Computed values

HSE06+D3(BJ) predicts that ordered Hf0.6Zr0.4S1.2Se0.8 (space group P3m1) has a formation energy of -1.74 eV/atom. PBEsol+DMFT predicts that iron thiochromite (FeCr2S4) (space group C2/m) (at 6 GPa) has a largest lasting moment of a d shell in the paramagnet of 0.617 μB, a largest instantaneous moment of a d shell of 2.043 μB and a mass enhancement of the quasiparticles of 1.624. DFT-r2SCAN predicts that Na2InScSeS3 (space group Pm) has a calculated band gap of 1.50 eV. DFT-HSE06 gives Cd2Mg5Se7 (space group R3m) a calculated band gap of 2.61 eV. LAK predicts that HfPd2Al (space group P63/mmc) has a density of states within about 0.4 eV of the Fermi level of 0.460 states/eV per atom and an energy relative to the Fm-3m structure of 16.02 meV/atom. HSE06+D3(BJ) predicts that Ga6Se5S (space group Cm) has a volume of 23.2 Å³/atom. DFT-PBEsol predicts that MgSc2HfN4 (space group P2/m) has a lowest optical phonon at the zone centre (negative if imaginary) of 132.4 cm⁻¹. r2SCAN-L predicts that ordered Mg0.5Zn0.5S0.75Se0.25 (space group Pm) has a calculated smallest direct gap of 2.629 eV. EV93 predicts that CsBaCO3F (space group P-6m2) (remark: doubtful) has a hole mass (harmonic mean over directions) of 4.938 m_e. BEEF-vdW predicts that CsZnAs (space group P4/nmm) (remark: without LO-TO splitting) has a highest zone-center phonon of 191 cm-1. DFT-r2SCAN gives LiLa2AuO2Se2 (space group P-4m2) (+2.4% biaxial strain in the (001) plane, other dimensions held) a mean distance to the nearest neighbour of 2.554 Å, a shortest distance from Li to its first shell of neighbours of 2.691 Å and a longest distance from Li to its first shell of neighbours of 2.986 Å. HISS gives HfTiN2 (space group P-3m1) a density of states within about 0.2 eV of the Fermi level of 0.256 states/eV per atom. rVV10 predicts that La4Te3SeCl4 (space group Fmm2) (remark: doubtful: the cell and its end members may not have kept one structure) has an energy of mixing from LaSeCl and LaTeCl in the Pmmn structure of 11.61 meV/atom. DFT-HSE06 predicts that MoW2 (space group Cmme) has a calculated band gap of 0.00 eV. DFT (LDA) predicts that CdHgZn2Te4 (space group R3m) has a volume of 30.2 Å³/atom. vdW-DF3-opt2 gives SrHSI (space group P63mc) a calculated smallest direct gap of 3.741 eV. vdW-DF3-opt1 gives ordered In0.25Ga0.75Te0.5S0.5 (space group P3m1) a lowest optical phonon at the zone centre (negative if imaginary) of 20.51 cm⁻¹. PET-OMAD-S (machine-learned potential) gives LaYGa2In2 (space group P-3m1) (remark: without LO-TO splitting) a highest zone-center phonon of 196 cm-1. DFT-PBEsol predicts that TiVMo2N2 (space group Imm2) has a volume of 11.3 Å³/atom. As measured, unstrained Pt0.5Ni0.5 (alloy, disordered fcc, Fm-3m) has a band gap of 0 eV (a metal, no gap). DFT-PBEsol gives PtNi (space group R-3m) (-1% biaxial strain in the (11-20) plane) a calculated band gap of 0.00 eV. DFT-r2SCAN predicts that CdHg3Zn2Te6 (space group P3m1) (remark: doubtful: the gap is so narrow that the bands may be inverted) has a hole mass (harmonic mean over directions) of 0.077 m_e. DFT-r2SCAN predicts that BaSr3CaO5 (space group Cm) (remark: doubtful) has a hole mass (harmonic mean over directions) of 0.928 m_e. rMS-RPBEl predicts that Cs2HgTe (space group Fm-3m) has a volume of 51.7 Å³/atom. DFT-HSE06 predicts that InGaPSb (space group Cc) has a formation energy of -0.29 eV/atom. DFT-PBEsol predicts that BaLa2Cu (space group P4mm) (on the lattice of BaLa2Ag) has a density of states within about 0.2 eV of the Fermi level of 1.308 states/eV per atom, a mean Fermi velocity of 2.762 10⁵ m/s, a Drude plasma energy (mean over directions) of 3.398 eV, a Drude plasma energy (in the basal plane) of 3.449 eV, a Drude plasma energy (along c) of 3.295 eV and a resistivity times mean free path, ρλ (mean over directions) of 15.11 10⁻¹⁶ Ω m². Stillinger-Weber (force field) gives ZnHgTe2 (space group P3m1) (+1.5% biaxial strain in the (11-20) plane) a lowest optical phonon at the zone centre (negative if imaginary) of 29.11 cm⁻¹. PET-OMat-S (machine-learned potential) predicts that ordered Cs0.5Rb0.5HCl2 (space group I422) has a bulk modulus of 11 GPa. DFT-HSE06 predicts that chalcopyrite CdSnP2 (space group I-42d) has a lowest optical phonon at the zone centre (negative if imaginary) of 62.42 cm⁻¹. DFT-r2SCAN gives AgNiTe2 (space group R-3m) a resistivity at 300 K of 29.1 μΩ cm. PBEsol+DMFT predicts that LiMoCl6 (space group R-3) has a largest lasting moment of a d shell in the paramagnet of 0.863 μB, a largest instantaneous moment of a d shell of 1.828 μB and a mass enhancement of the quasiparticles of 1.669. As measured, unstrained Co2MnGa (L2_1 full Heusler, Fm-3m) has a band gap of 0 eV (metallic, no gap). DFT-PBEsol predicts that Heusler Co2MnGa (space group Fm-3m) (+4.5% uniaxial strain along [111]) has a calculated band gap of 0.00 eV. MACE-MPA-0 (machine-learned potential) gives ordered Sr0.25Ca0.75S (space group Cmmm) a shear modulus (Hill average) of 36.84 GPa, a Young's modulus (Hill average) of 90.50 GPa, a Poisson's ratio (Hill average) of 0.228, a longitudinal speed of sound in a polycrystal of 6.067 km/s, a transverse speed of sound in a polycrystal of 3.600 km/s and an elastic Debye temperature of 408.4 K.